DFT results

DD-RSH-CAM gives CaZn3SeTe3 [R3m] (at a pressure of 6 GPa) a calculated band gap of 3.10 eV.
HSE03 gives MoNbS2Se2 [Amm2] a calculated band gap of 0.00 eV.
HSE06 predicts that CaLaNi2Si4 [Amm2] has a calculated band gap of 0.00 eV.
PBEsol gives Cs2GeCl4Br2 [I4/mmm] a calculated band gap of 1.49 eV.
HSE06 gives LaHfAs2 [R-3m] a calculated band gap of 0.00 eV.
HSE12 gives KYLuF7 [Amm2] a calculated band gap of 9.24 eV.
LDA predicts that Ti3RuCd2 [P4/mmm] has a calculated band gap of 0.00 eV.
HSE06 gives HgZn3S3Te [R3m] (-0.8% uniaxial deformation along [1-100]) a calculated band gap of 0.00 eV.
HSE06 gives Nb2V3Ni [R-3m] a calculated band gap of 0.00 eV.
HSE06 predicts that Ca3Ga2O6 [I4/mmm] (at a pressure of 3 GPa) has a calculated band gap of 3.42 eV.
In the lab, ZnHOF (Pna21) shows an optical gap of 3.25 eV (298 K, indirect transition assumed in Tauc analysis, UV-Vis Tauc plot). r2SCAN+D3(BJ)-ATM predicts that ZnHOF [R3m] (initial space group R3m) has a calculated band gap of 3.64 eV.
r2SCAN predicts that ordered Ca0.8Ba0.2Te [I4/mmm] has a calculated band gap of 1.86 eV.
HSE06 gives BaHN [I4mm] a calculated band gap of 2.74 eV.
GW (G₀W₀@HSE06) predicts that InAlPAs [Pmm2] (+1.5% uniaxial deformation along [001]) has a calculated band gap of 1.85 eV.
HSE06 gives Zn2GeSiN4 [I-4] a calculated band gap of 4.01 eV.
HSE03 predicts that BaLuO6Br [P312] (at a pressure of 3 GPa) has a calculated band gap of 2.76 eV.
r2SCAN predicts that CdPb3Se2STe [Cm] (in the CdHg3Se2STe lattice) has a calculated band gap of 0.90 eV.
N12-SX predicts that B4P2AsSb [R3m] has a calculated band gap of 0.89 eV.
When V2O5 (orthorhombic layered (Pmmn)) is measured, the optical gap is 2.38 eV (optical reflectance). r2SCAN+D3(BJ)-ATM gives B-vanadium(V) oxide a calculated band gap of 1.63 eV.
PBEsol+D3(BJ) predicts that RbO3Br [R3m] has a calculated band gap of 3.84 eV.
PBEsol predicts that Cs2Rb2BeAsP [R3m] (+2.25% biaxial strain in the (0001) plane) has a calculated band gap of 0.72 eV.
HSE06 gives Ba3MgAg2 [P4/mmm] a calculated band gap of 0.00 eV.
MS1 gives LaPdAuZn [R3m] (in the LaPdCuZn lattice) a calculated band gap of 0.00 eV.
HSE06 gives BeZnSe2 [Pmn21] a calculated band gap of 3.40 eV.
r2SCAN predicts that Hg4SSeTe2 [I-42m] has a calculated band gap of 0.00 eV.
When MoAl3 (phase not stated) is measured, the band gap is 0 eV (metallic, no gap). HSE06 gives MoAl3 [P63/mmc] a calculated band gap of 0.00 eV.
In the lab, KSrCO3F (P-6m2) shows an optical gap of 6.36 eV (single crystal, UV transmission cut-off wavelength). HSE06@PBE gives KSrCO3F [P-6m2] a calculated band gap of 5.95 eV.
LDA gives RbTlPb2Cl6 [R3] a calculated band gap of 2.90 eV.
HISS gives Ba2HgCu [R3m] a calculated band gap of 0.00 eV.
LDA predicts that RuNi2Cu [P-6m2] (+0.5% biaxial strain in the (11-20) plane) has a calculated band gap of 0.00 eV.
PBE0 gives Sr3SnSe4 [Pm-3m] a calculated band gap of 1.69 eV.
WC gives Pb2Zn3S2Se3 [R3m] a calculated band gap of 0.54 eV.